Computed values

According to r²SCAN+U, Ge1 Ni1 O4 Zn1 (P4<sub>1</sub>22) has an electron effective mass of 0.31 m_0.
At the DFT (r2SCAN) level, Pt2 S1 Se3 Y6 (C2/m) shows an Y 4d partial density of states at the Fermi level per eV per Y atom of 0.71, a Pt 5d partial density of states at the Fermi level per eV per Pt atom of 0.091, a Se 4p partial density of states at the Fermi level per eV per Se atom of 0.091 and a S 3p partial density of states at the Fermi level per eV per S atom of 0.047.
According to r²SCAN shifted to the HSE06 gap, Ag2 Ge1 Hg1 S4 (I-42m) has a calculated energy difference ΔE (absorption onset minus band gap) of 0.03 eV, an absorption threshold for vertical transitions at α = 10 μm⁻¹ of 2.55 eV, a direct optical absorption coefficient α at λ = 589 nm of 6.4 per μm and an ideal solar cell efficiency for a 0.5 μm thick absorber with direct absorption only of 31.5 %.
According to r²SCAN+rVV10, Br1 Ge1 La1 Zn1 (R-3m) has a modulus of the zinc nuclear quadrupole coupling e²Qq/h of 2.65 MHz, a highest Zn NQR frequency of 0.796 MHz, a zz component of the Ge electric-field-gradient tensor in its principal axis system of -0.096 ×10²¹ V/m², a quadrupole asymmetry parameter for germanium of 0.00, a modulus of the germanium nuclear quadrupole coupling e²Qq/h of 0.454 MHz and a highest Ge NQR frequency of 0.076 MHz.
According to r²SCAN+rVV10, Bi5 La3 Ti1 (P6<sub>3</sub>/mcm) has a shortest Ti–Bi distance of 2.93 Å, a smallest bismuth–bismuth separation d<sub>min</sub> of 3.23 Å and a shortest La–Bi distance of 3.27 Å.
At the hybrid DFT (HSE06) level, F3 Ni1 (R-3) shows a largest sphere-integrated Ni moment magnitude of 1.73 μB.
At the DFT (r2SCAN) level, Co6 Cr5 Ru1 (Cmmm) shows a mean Bader effective charge Q<sub>B</sub> of Cr of 0.66 e, a mean Bader effective charge Q<sub>B</sub> of Co of -0.47 e and a mean Bader effective charge Q<sub>B</sub> of Ru of -0.48 e.
At the DFT (r2SCAN) level, Na1 O7 P2 Tm1 (C2) shows a volume of 13 A^3/atom.
According to DFT (r2SCAN), Rb<sub>2</sub>Nd(NO<sub>3</sub>)<sub>5</sub>·4H<sub>2</sub>O (Cc) has a number of electrons in occupied 4p states per Rb atom of 6.0, a centre of gravity of the occupied Rb 4p states with respect to the top of the valence band of -8.02 eV, a number of electrons in occupied 5d states per Nd atom of 1.1, a centre of gravity of the occupied Nd 5d states with respect to the top of the valence band of -3.58 eV, a number of electrons in occupied 2p states per N atom of 1.8 and a centre of gravity of the occupied N 2p states with respect to the top of the valence band of -7.51 eV.
According to DFT (r2SCAN), Au2 Mg1 (Cmcm) has a number of electrons in occupied 5d states per Au atom of 9.8 and an Au 5d-band center vs. E<sub>F</sub> (occupied states) of -4.63 eV.
According to DFT (r2SCAN), Ge2 La3 Pd4 Si2 (Immm) has an interband contribution to ε<sub>2</sub> at 0.5 eV of 72, an interband contribution to ε<sub>2</sub> at 0.75 eV of 45, an interband contribution to ε<sub>2</sub> at 1 eV of 27, an interband contribution to ε<sub>2</sub> at 1.25 eV of 19, an interband contribution to ε<sub>2</sub> at 1.5 eV of 15 and an interband contribution to ε<sub>2</sub> at 2 eV of 8.5.
At the r²SCAN shifted to the HSE06 gap level, F3 Y1 (P6<sub>3</sub>cm) shows a refractive index extrapolated to infinite wavelength of 1.59, a high-frequency dielectric constant of 2.52, a n(589 nm) of 1.60, a birefringence in the long-wavelength limit of 0.007, a Δn at 589 nm of 0.008 and a V-number of 99. In the lab, F3 Y1 (Pnma) shows a refractive index of 1.46 (at 2500 nm) and an electronic permittivity of 2.397 (along b, 295 K, polarized infrared reflectance).